Simulation summary

Within PBEsol, Ta2ZrWC2 in P3m1 (fixed Ta2NbWC2 cell) is found to have an ab-plane electron-phonon resistivity at 300 K of 42.49 uOhm cm, a phonon contribution to the c-axis resistivity at 300 K of 69.58 uOhm cm, an electron-phonon interaction constant lambda of 0.304 and an average distance an electron travels between collisions at 300 K of 7.130 nm.
Within r2SCAN, Sr2Cd2SiGe in P4mm (remark: doubtful) is found to have an ab-plane electron-phonon resistivity at 300 K of 47.97 uOhm cm, a phonon contribution to the c-axis resistivity at 300 K of 1088 uOhm cm, an electron-phonon interaction constant lambda of 0.175 and an average distance an electron travels between collisions at 300 K of 13.87 nm.
LuCo2BGe in I4mm (fixed LaCo2BGe cell) was studied in r2SCAN, where its ab-plane electron-phonon resistivity at 300 K equals 49.66 uOhm cm, its phonon contribution to the c-axis resistivity at 300 K equals 27.08 uOhm cm, its electron-phonon interaction constant lambda equals 0.430 and its average distance an electron travels between collisions at 300 K equals 4.050 nm.
Within r2SCAN, Nb4AlSnC2 in P-6m2 is found to have an ab-plane electron-phonon resistivity at 300 K of 19.55 uOhm cm, a phonon contribution to the c-axis resistivity at 300 K of 140.1 uOhm cm, an electron-phonon interaction constant lambda of 0.651 and an average distance an electron travels between collisions at 300 K of 5.367 nm.
Within r2SCAN, MgSc3Ru2 in P4/mmm is found to have an ab-plane electron-phonon resistivity at 300 K of 13.16 uOhm cm, a phonon contribution to the c-axis resistivity at 300 K of 10.23 uOhm cm, an electron-phonon interaction constant lambda of 0.236 and an average distance an electron travels between collisions at 300 K of 11.19 nm.
MgLaNi2Ge2 in P-3m1 (fixed MgLaNi2Si2 cell) was studied in PBEsol, where its ab-plane electron-phonon resistivity at 300 K equals 43.63 uOhm cm, its phonon contribution to the c-axis resistivity at 300 K equals 87.84 uOhm cm, its electron-phonon interaction constant lambda equals 1.365 and its average distance an electron travels between collisions at 300 K equals 2.982 nm.
Within r2SCAN, CaTaIr2Al in I-4m2 is found to have an ab-plane electron-phonon resistivity at 300 K of 47.27 uOhm cm, a phonon contribution to the c-axis resistivity at 300 K of 38.03 uOhm cm, an electron-phonon interaction constant lambda of 0.502 and an average distance an electron travels between collisions at 300 K of 3.673 nm.
Within r2SCAN, Ca2PtAu in P4/mmm is found to have an ab-plane electron-phonon resistivity at 300 K of 11.33 uOhm cm, a phonon contribution to the c-axis resistivity at 300 K of 12.10 uOhm cm, an electron-phonon interaction constant lambda of 0.303 and an average distance an electron travels between collisions at 300 K of 12.27 nm.
Within r2SCAN, TiIr2Cu in I4/mmm is found to have an ab-plane electron-phonon resistivity at 300 K of 24.23 uOhm cm, a phonon contribution to the c-axis resistivity at 300 K of 23.05 uOhm cm, an electron-phonon interaction constant lambda of 0.644 and an average distance an electron travels between collisions at 300 K of 3.926 nm.
Sc2TiN3 in P-3m1 (fixed Sc2HfN3 cell) was studied in r2SCAN, where its ab-plane electron-phonon resistivity at 300 K equals 37.30 uOhm cm, its phonon contribution to the c-axis resistivity at 300 K equals 81.36 uOhm cm, its electron-phonon interaction constant lambda equals 0.557 and its average distance an electron travels between collisions at 300 K equals 3.787 nm.
D019 Ti3In in P63/mmc was studied in PBEsol, where its ab-plane electron-phonon resistivity at 300 K equals 99.51 uOhm cm, its phonon contribution to the c-axis resistivity at 300 K equals 43.45 uOhm cm, its electron-phonon interaction constant lambda equals 0.300 and its average distance an electron travels between collisions at 300 K equals 3.933 nm.
Mg2TiRh4In in P4/mmm was studied in r2SCAN, where its ab-plane electron-phonon resistivity at 300 K equals 7.041 uOhm cm, its phonon contribution to the c-axis resistivity at 300 K equals 5.996 uOhm cm, its electron-phonon interaction constant lambda equals 0.088 and its average distance an electron travels between collisions at 300 K equals 35.96 nm.
Within r2SCAN, TiHfNiAu in P4mm (fixed TiTaNiAu cell) is found to have an ab-plane electron-phonon resistivity at 300 K of 15.05 uOhm cm, a phonon contribution to the c-axis resistivity at 300 K of 22.11 uOhm cm, an electron-phonon interaction constant lambda of 0.262 and an average distance an electron travels between collisions at 300 K of 7.848 nm.
Within r2SCAN, TiPtGe in P63mc (remark: doubtful) is found to have an ab-plane electron-phonon resistivity at 300 K of 46.43 uOhm cm, a phonon contribution to the c-axis resistivity at 300 K of 121.5 uOhm cm, an electron-phonon interaction constant lambda of 0.260 and an average distance an electron travels between collisions at 300 K of 28.67 nm. In the lab, TiPtGe (Pnma) shows a resistivity of 1085 μΩ cm (polycrystal, 300 K, four-probe).
Within r2SCAN, RhCu2 in I4/mmm is found to have an ab-plane electron-phonon resistivity at 300 K of 9.464 uOhm cm, a phonon contribution to the c-axis resistivity at 300 K of 15.25 uOhm cm, an electron-phonon interaction constant lambda of 0.269 and an average distance an electron travels between collisions at 300 K of 7.705 nm.
Nb2W2CN in I-4m2 was studied in r2SCAN, where its ab-plane electron-phonon resistivity at 300 K equals 20.66 uOhm cm, its phonon contribution to the c-axis resistivity at 300 K equals 28.88 uOhm cm, its electron-phonon interaction constant lambda equals 0.448 and its average distance an electron travels between collisions at 300 K equals 5.726 nm.
HfAgGa2 in P4/mmm (fixed NbAgGa2 cell) was studied in r2SCAN, where its ab-plane electron-phonon resistivity at 300 K equals 15.25 uOhm cm, its phonon contribution to the c-axis resistivity at 300 K equals 9.210 uOhm cm, its electron-phonon interaction constant lambda equals 0.319 and its average distance an electron travels between collisions at 300 K equals 12.08 nm.
Ti2AgAl8 in P4/mmm was studied in r2SCAN, where its ab-plane electron-phonon resistivity at 300 K equals 25.19 uOhm cm, its phonon contribution to the c-axis resistivity at 300 K equals 27.59 uOhm cm, its electron-phonon interaction constant lambda equals 0.292 and its average distance an electron travels between collisions at 300 K equals 8.914 nm.
Within PBEsol, Zn2Ga in P-3m1 is found to have an ab-plane electron-phonon resistivity at 300 K of 6.400 uOhm cm, a phonon contribution to the c-axis resistivity at 300 K of 9.881 uOhm cm, an electron-phonon interaction constant lambda of 0.675 and an average distance an electron travels between collisions at 300 K of 9.877 nm.
Mo2BP in P63/mmc was studied in r2SCAN, where its ab-plane electron-phonon resistivity at 300 K equals 48.33 uOhm cm, its phonon contribution to the c-axis resistivity at 300 K equals 26.71 uOhm cm, its electron-phonon interaction constant lambda equals 1.223 and its average distance an electron travels between collisions at 300 K equals 2.385 nm.
SbAuNiSn in P3m1 was studied in r2SCAN, where its ab-plane electron-phonon resistivity at 300 K equals 10.86 uOhm cm, its phonon contribution to the c-axis resistivity at 300 K equals 20.83 uOhm cm, its electron-phonon interaction constant lambda equals 0.368 and its average distance an electron travels between collisions at 300 K equals 9.948 nm.
TaV2C2 in R-3m was studied in r2SCAN, where its ab-plane electron-phonon resistivity at 300 K equals 17.93 uOhm cm, its phonon contribution to the c-axis resistivity at 300 K equals 16.03 uOhm cm, its electron-phonon interaction constant lambda equals 0.392 and its average distance an electron travels between collisions at 300 K equals 6.438 nm.
Within PBEsol, SrPt3Al2 in P6/mmm is found to have an ab-plane electron-phonon resistivity at 300 K of 27.25 uOhm cm, a phonon contribution to the c-axis resistivity at 300 K of 4.598 uOhm cm, an electron-phonon interaction constant lambda of 0.268 and an average distance an electron travels between collisions at 300 K of 15.36 nm.
Sr2Si3Al in P-6m2 (fixed Sr2Ga3Al cell) was studied in PBEsol, where its ab-plane electron-phonon resistivity at 300 K equals 37.19 uOhm cm, its phonon contribution to the c-axis resistivity at 300 K equals 124.0 uOhm cm, its electron-phonon interaction constant lambda equals 0.818 and its average distance an electron travels between collisions at 300 K equals 3.727 nm.